First-principles data

1. Mg2NbN3 (Ccc2): DD-r2SCANH with spin-orbit coupling calculated bandgap 2.99 eV
2. AgAlS2 (P3m1): DFT (r2SCAN) calculated bandgap 2.32 eV [measured: AgAlS2 (I-42d): band gap = 3.13 eV (single crystal, room-temperature gap)]
3. TeS7 (P21/c): hybrid DFT (HSE06) calculated bandgap 2.51 eV
4. Hf2VN4 (Pnma): DFT (r2SCAN) calculated bandgap 0.34 eV